With SevenNet-0 (machine-learned potential), we obtain for rhombohedral PbSi6C7 (R3m, no. 160) a volume per atom of 11 Å3/atom. Calculations on monoclinic ordered As2Se0.5S0.5 (Pc, no. 7) with vdW-DF-cx yield a volume per atom of 22 Å3/atom. With DFT-PBE, we obtain for WReO6 (P4/mmm) a density of states N(E) averaged over approximately EF ± 0.2 eV of 0.171 states/eV per atom. Calculations on rhombohedral MgZn5Te6 (R3, no. 146) with MACE-MPA-0 (machine-learned potential) yield an elastic tensor component C44 of 16.40 GPa. Calculations on tetragonal CaPd2As2 (I4/mmm, no. 139) (cell parameters taken from LaPd2As2) with DFT-PBE yield a density of states N(E) averaged over approximately EF ± 0.2 eV of 0.413 states/eV per atom. With DFT-PBEsol, we obtain for tetragonal ordered Ga0.125Al0.875As (P-4m2, no. 115) (biaxially strained by +1% in the (001) plane) a computed E_gap of 1.2 eV. Calculations on tetragonal Ta2O5 (I4/mmm, no. 139) with DFT-PBE yield a volume per atom of 19 Å3/atom. In the lab, Ta2O5 (Pmmm) shows a volume of 12.73 Å³/atom (diffraction). Calculations on rutile TiO2 (P42/mnm, no. 136) (+3% [001] uniaxial strain, lateral dimensions fixed) with DFT-PBEsol yield a mean NN distance of 1.973 Å, a shortest Ti–neighbor distance in the first coordination shell of 1.973 Å and a longest Ti bond length in the first coordination shell of 1.984 Å.